DFT results

RPBE predicts that stishovite (silicon(IV) oxide) has a calculated E_gap of 4.9 eV. As measured, it has an optical gap of 8.75 eV (single crystal, 290 K, optical absorption threshold).
PBE0@PBE predicts that the (001) face of cubic ruthenium ditelluride (12.9 Å thick film) has a calculated E_gap of 1.6 eV. As measured, bulk RuTe2 (Pa-3) has a band gap of 0.39 eV (single crystal, optical absorption).
r²SCAN+D3(BJ) predicts that the (010) face of orthorhombic VHfO4 (Cmmm) (13.2 Å thick film) has a calculated E_gap of 0.0 eV.
HSEsol predicts that Ta2O5 (Pmmn) has a calculated E_gap of 3.7 eV. As measured, Ta2O5 (phase not stated) has a band gap of 4.0 eV (approximate).
HSEsol predicts that orthorhombic MoW2Si6 (C222) has a calculated E_gap of 0.4 eV.
DFT-PBE predicts that the (100) face of orthorhombic AlGaO3 (Pmn21) (7.7 Å thick film) (remark: doubtful: the cells may differ in a second way, such as a distortion that only some of them made, so their differences needn't come from the stated change) has a calculated E_gap of 2.5 eV. As measured, AlGaO3 (alloy, R-3c) has a band gap of 6.45 eV (film, XPS energy-loss onset).
DFT-r2SCAN predicts that the (111) face of cubic diamond (carbon) (H-passivated thin film, t = 8.2 Å) has a calculated E_gap of 3.3 eV. In experiments on bulk C (diamond, Fd-3m), the band gap is 5.4 eV (298 K).
PBE+D3(BJ) predicts that the (0001) face of beta-trisilicon tetranitride (P63/m) (7.3 Å thick film) has a calculated E_gap of 1.9 eV. Experimentally, bulk Si3N4 (amorphous) has a band gap of 5.0 eV (approximate value).
PBE0@PBE gives the (001) surface of SnF2 (P41212) (6.4 Å film) a calculated E_gap of 4.6 eV.
DFT-HSE06 gives a sheet of SnBiSbTe4 (R3m) (2 layers) a calculated E_gap of 0.7 eV.
HSE06@PBE gives orthorhombic In4Se3S (Pmn21) a calculated E_gap of 1.1 eV.
DFT-PBE gives the (11-20) face of rhombohedral elemental magnesium (R-3m) (9.6 Å thick film) a calculated E_gap of 0.0 eV. Measurements on bulk Mg (P63/mmc) find a band gap of 0 eV (a metal, no gap).
DFT-PBEsol gives ScGaO3 (Cm) a calculated E_gap of 2.7 eV.
WC predicts that the (110) face of tetragonal K2BrI (P4/mmm) (11.9 Å thick film) has a calculated E_gap of 3.6 eV.
HSE06@PBE gives monoclinic hafnium zirconate (Pc) a calculated E_gap of 6.0 eV.
DFT-PBE gives the (100) face of tetragonal NbTaSe8 (P422) (11.8 Å thick film) a calculated E_gap of 0.0 eV.